Simulation summary

Sb<sub>8</sub>Se<sub>3</sub>S<sub>9</sub> [P-1, no. 2]; HSE06+D3; formation enthalpy: -0.3 eV atom⁻¹
YCu<sub>31</sub>O<sub>48</sub> (yttrium copper oxide) [R3, no. 146]; r2SCAN+U; G-modulus: 88 GPa; Young's modulus E: 228 GPa
MnNb<sub>2</sub>O<sub>6</sub> (manganese niobium oxide) [P2<sub>1</sub>/c, no. 14]; a learned potential, on a structure that the potential relaxed and DFT didn't; V<sub>MLIP</sub> (MLIP-relaxed geometry, not DFT-relaxed): 11.55 A^3/atom; MLFF formation energy E<sub>form</sub> of the MLFF-optimised structure without DFT re-optimisation: -2.707 eV atom⁻¹; ΔE<sub>MLIP</sub> vs. competing phases (MLIP-relaxed, not DFT-relaxed): 60 meV per atom [lab value: MnNb2O6 (Pbcn): volume = 11.73 Å³/atom (diffraction)]
PtSnTe (platinum tin telluride) [P2<sub>1</sub>3, no. 198]; r²SCAN; G-modulus: 61 GPa; Young's modulus E: 154 GPa
Lu<sub>21</sub>In<sub>6</sub>HfN<sub>28</sub> (lutetium indium hafnium nitride) [R-3, no. 148]; r²SCAN; total magnetic moment per atom: 0.0 Bohr magnetons per atom
CoAlO<sub>3</sub> (cobalt aluminum oxide) [R3c, no. 161]; r²SCAN; G-modulus: 166 GPa; Young's modulus E: 411 GPa
IrPtSi (iridium platinum silicide) [F-43m, no. 216]; r²SCAN; bulk modulus: 260 GPa
Ba<sub>2</sub>Sr<sub>2</sub>Be<sub>2</sub>(CN<sub>2</sub>)<sub>3</sub>N<sub>2</sub> [P4/mbm, no. 127]; r²SCAN; V/N: 14 A^3/atom
Ag<sub>15</sub>Cd<sub>8</sub>Ge<sub>8</sub>BSe<sub>32</sub> [P1, no. 1]; HSEsol; formation enthalpy: -0.3 eV atom⁻¹
CuInHfS<sub>4</sub> (copper indium hafnium sulfide) [Imma, no. 74]; r²SCAN; high-frequency dielectric constant ε<sub>∞</sub> (r2SCAN): 9.49
Rb<sub>5</sub>Ce<sub>2</sub>GdS<sub>8</sub> (rubidium cerium gadolinium sulfide) [C2/m, no. 12], (20-1) face; r2SCAN+rVV10; surface formation energy: 0.4 J m⁻²
Ag2CO3 [P21/m]; r²SCAN; density ρ: 6.10 g/cm³; energy above the convex hull of competing phases: -57 meV per atom; atomization energy per atom: 4.50 eV atom⁻¹ [lab value: density = 6.08 g/cm³ (298 K)]
CaAl<sub>2</sub>O<sub>4</sub> (calcium aluminum oxide) [P2<sub>1</sub>/m, no. 11], (101) face; r²SCAN; surface formation energy: 1.2 J m⁻²
AgVOF<sub>4</sub> [P2<sub>1</sub>/c, no. 14]; r²SCAN; G-modulus: 12 GPa; Young's modulus E: 31 GPa
Sc<sub>2</sub>Hf<sub>3</sub>Ir<sub>3</sub>Cu<sub>2</sub>Sn<sub>2</sub>Sb<sub>3</sub> [Imm2, no. 44]; HSE06; theoretical smallest direct band-gap energy E<sub>g</sub>,dir: 0.82 eV
PdAl4F15 [C2]; r²SCAN; formation enthalpy: -3.4 eV atom⁻¹
LaAl<sub>4</sub>C<sub>3</sub>N [P-1, no. 2]; r²SCAN; density ρ: 4.40 g/cm³; energy above the convex hull of competing phases: 11 meV per atom; atomization energy per atom: 5.70 eV atom⁻¹
CsAgHg<sub>2</sub>Si<sub>2</sub>Te<sub>6</sub> [P-1, no. 2]; PBEsol; formation enthalpy: -0.2 eV atom⁻¹
hexagonal LaBr<sub>3</sub>, (11-20) face; r2SCAN+rVV10; surface formation energy: 0.3 J m⁻²
KLa<sub>3</sub>Te<sub>4</sub> (potassium lanthanum telluride) [P6<sub>3</sub>/mmc, no. 194]; r2SCAN+rVV10; formation enthalpy: -1.8 eV atom⁻¹
Lu-Y-Pd compound Lu<sub>3</sub>Y<sub>4</sub>Pd<sub>4</sub> [P4/mbm, no. 127]; r²SCAN; G-modulus: 8 GPa; Young's modulus E: 24 GPa
Sr<sub>3</sub>SnSe<sub>3</sub>S [R3m, no. 160]; a fit to the RPA's screening (on r2SCAN's bands); inverse range of the dielectric screening: 1.17 Å⁻¹
V2WO8 [P-3m1]; r2SCAN+U; V/N: 14 A^3/atom
Rb-Ag compound Rb<sub>5</sub>Ag<sub>42</sub> [P4/mmm, no. 123]; r2SCAN+rVV10; crystal elongation from the Wulff construction: 1; flatness of the equilibrium crystal habit: 6.53; proportion of the equilibrium particle surface occupied by the dominant facet type: 78 %; area-weighted mean surface energy from the Wulff construction: 0.29 J m⁻²; E<sub>form</sub> (5 nm NP): 0.118 eV atom⁻¹; ECS sphericity: 0.54
MgCl2 [P-4m2]; r2SCAN+rVV10; density ρ: 2.04 g/cm³; atomization energy per atom: 3.57 eV atom⁻¹ [lab value: MgCl2 (R-3m): density = 2.33 g/cm³ (298 K), cohesive energy = 1032.4 kJ/mol (298 K)]
Sc<sub>3</sub>O (scandium oxide) [P6<sub>3</sub>22, no. 182]; r²SCAN; density ρ: 3.53 g/cm³; energy above the convex hull of competing phases: 33 meV per atom; atomization energy per atom: 5.31 eV atom⁻¹; total DOS at the Fermi energy: 0.91 per eV per atom
RhSbS [Pca2<sub>1</sub>, no. 29], (010) face, slab: large; the study of adsorption in HSE06 (starting from r2SCAN+rVV10's structures); HSE06 adsorption energy of CO: -1.31 eV
MgZn3Po4 [P-43m]; r2SCAN+rVV10; V/N: 32 A^3/atom
Ta4W18AsP [P4mm]; PBEsol, for its lowest face; E<sub>surf</sub>: 0.82 J m⁻²; electron work function: 4.54 eV
Cd<sub>2</sub>ZnBeS<sub>4</sub> (cadmium zinc beryllium sulfide) [I-4, no. 82]; r2SCAN+rVV10; G-modulus: 29 GPa; Young's modulus E: 77 GPa
MgBe<sub>7</sub>Ge<sub>8</sub>N<sub>16</sub> [P1, no. 1]; r2SCANh; total magnetic moment per atom: 0.0 Bohr magnetons per atom
Th2Au2In [P4/mbm]; r²SCAN; V/N: 26 A^3/atom